Computed values

[LDA] In2AlP2As (I-4m2) (remark: without LO-TO splitting): ω_max(Γ) = 404 1/cm
[GGA-PBE] ZnBeS2 (P-4m2): calculated E_g^dir = 3.235 eV
[GGA-PBE] rock-salt barium monosulfide (Fm-3m), (111) biaxial strain, ε = -0.75%: volume = 32.9 A^3/atom [expt.: unstrained BaS (Fm-3m): volume 32.58 Å³/atom (diffraction)]
[GGA-PBEsol] vacancy-ordered double perovskite caesium hexachloroplatinate (Fm-3m): lowest q = 0 optical phonon frequency ν_opt (minus sign if imaginary) = 50.05 1/cm, average lattice thermal conductivity at 300 K = 0.510 W/(m K), average lattice thermal conductivity of the isotopically pure crystal at 300 K = 0.507 W/(m K)
[LDA] Ti2ZrC3 (I4/mmm): density of states within about 0.2 eV of the Fermi energy = 0.140 states/eV per atom
[LDA] ordered ScAs0.5P0.5 (P4/mmm): polycrystalline transverse sound velocity = 3.825 km/s, θ_D from the mean sound velocity = 477.8 K
[r²SCAN] double perovskite AgCs2AsBr6: incompressibility = 27 GPa
[r²SCAN] zinc-blende cadmium(II) sulfide, pressurized to 2 GPa: average electron effective mass = 0.15 mₑ [expt.: CdS (P63mc) at ambient pressure: electron mass 0.204 m_e]
[r²SCAN] Mo (molybdenum), under uniaxial strain of +1% in the [111] direction: room-temperature resistivity = 5.4 uOhm cm [expt.: unstrained Mo (Im-3m): resistivity 5.2 μΩ cm (293 K)]
[GGA-PBE] SnPdMgLi (F-43m): E_f = -0.58 eV/atom
[GGA-PBEsol] B1 zinc monoxide: volume = 9.7 A^3/atom [expt.: ZnO (P63mc): volume 11.90 Å³/atom (293 K, diffraction)]
[LDA] fluorite-type Sn2Pt: volume = 21.8 A^3/atom [expt.: volume 22.19 Å³/atom (diffraction)]
[r²SCAN] Cu2AgRu (P4/mmm): E_f = 0.32 eV/atom
[r²SCAN] Mo2Ta (I4/mmm), keeping the TaNi2 lattice: ρλ perpendicular to the c-axis = 5.341 10⁻¹⁶ Ω m², ρλ figure of merit for c-axis transport = 4.898 10⁻¹⁶ Ω m²
[GGA-PBEsol] B31 nickel monosilicide: density of states within about 0.2 eV of the Fermi energy = 0.254 states/eV per atom
[r²SCAN] GaBAsSb (R3m), (0001) biaxial strain, ε = +2.4%: volume = 21.4 A^3/atom